Cd4Rh3Ru3Cr2 in Pmmm, no. 47 by MACE-MPA-0 (machine-learned potential) => shear modulus (Hill average) 51.42 GPa, Young's modulus (Hill average) 138.0 GPa, Poisson's ratio (Hill average) 0.342, longitudinal speed of sound in a polycrystal 4.566 km/s, transverse speed of sound in a polycrystal 2.240 km/s, elastic Debye temperature 298.8 K
Cu2PdSi in I-4m2, no. 119 by PET-OMat-S (machine-learned potential) => energy relative to the I4/mmm structure -0.58 meV/atom
SnCu4Pt3 in C2/m, no. 12 by HSE06 => calculated band gap 0.00 eV
cubic TiBaO3 in Pm-3m, no. 221, at 16 gigapascals by PET-OMat-S (machine-learned potential) => volume 12.1 Å³/atom; vs lab value: TiBaO3 (Pm-3m) at ambient pressure: volume = 12.86 Å³/atom (diffraction)
ordered SrZn2Ge0.5Si1.5 in P-4m2, no. 115, (001)-plane biaxial strain: +2%, cell clamped out of plane by rSCAN => calculated band gap 0.00 eV
Ga3Y5N8 in C222, no. 21 by TASK => onset of strong absorption (10 per μm) 3.104 eV, reflectance at 589 nm 23.31 %, refractive index at 589 nm 2.867, extinction coefficient at 589 nm 0.018, refractive index at 193 nm 2.449, extinction coefficient at 193 nm 1.248
SnSbF5 in P1 by rev-vdW-DF2 => calculated band gap 3.82 eV
ordered GaTe0.25Se0.75 in Cm, no. 8, +0.8% uniaxial strain parallel to [010] by PBEsol0 => calculated band gap 2.03 eV
ordered Cd0.2Hg0.2Zn0.6Se in Imm2, no. 44, biaxial ε_∥ = +3%, (001) plane by PBEsol => mean electron mass 0.04 m_e
Zn6Cd3BeS10 in Pm, no. 6 by HSE06 => volume 20.9 Å³/atom
Ga4Al2SbPAs4 in Cm, no. 8 by HSE06 => energy of formation -0.46 eV/atom
Mo2BaO4 in Imma, no. 74 by r2SCAN (remark: doubtful) => hole mass (harmonic mean over directions) 1.888 m_e
RhZnTi4 in P4/nmm, no. 129, at 8 gigapascals by BLYP => calculated band gap 0.00 eV
InMn5 in Cmmm, no. 65 by vdW-DF-C09 (remark: doubtful: it includes the strain energy of another functional's geometry) => energy of formation 0.18 eV/atom
ordered In0.5Ga0.5Al2BiSb2 in Cm, no. 8 by r2SCAN => mean electron mass 0.03 m_e
ordered Mg0.5Zn0.5S in P-4m2, no. 115, biaxial ε_∥ = +0.75%, (001) plane by GW (G0W0@HSE06) => calculated band gap 4.57 eV
SnCdCu2SeTe3 in Cm, no. 8, -3% uniaxial strain parallel to [100] by r2SCAN => lattice constant a 8.439 Å, lattice constant b 8.714 Å, lattice constant c 7.468 Å, density 5.986 g/cm³, mean distance to the nearest neighbour 2.535 Å, shortest distance from Te to its first shell of neighbours 2.563 Å
SnVW2S8 in Imm2, no. 44, biaxial ε_∥ = -1.5%, (010) plane by r2SCAN+rVV10 => density of states within about 0.4 eV of the Fermi level 0.206 states/eV per atom, spin polarisation near the Fermi level 33.01 %, largest spin moment on one atom 1.252 μB
Y3ZnGa2 in I4/mmm, I4/mmm order with 67% unlike pairs by PBEsol => density of states within about 0.4 eV of the Fermi level 0.575 states/eV per atom, energy relative to the P4/mmm order -8.399 meV/atom
Al2SiO5 in Cmcm, no. 63 by r2SCAN => bulk modulus 237 GPa; vs lab value: Al2SiO5 (sillimanite, Pnma): bulk modulus = 169 GPa
Hg3SbI3 in Pm by r2SCAN => energy of formation -0.36 eV/atom
SnPdTe3Se in P3m1, +0.75% biaxial strain in the (0001) plane by vdW-DF2 => density of states within about 0.2 eV of the Fermi level 0.439 states/eV per atom
Li4Lu in I4/m, no. 87 by r2SCAN => calculated band gap 0.00 eV
SnPdMgLi in P-42m, no. 111 by rev-vdW-DF2 => density of states within about 0.4 eV of the Fermi level 0.279 states/eV per atom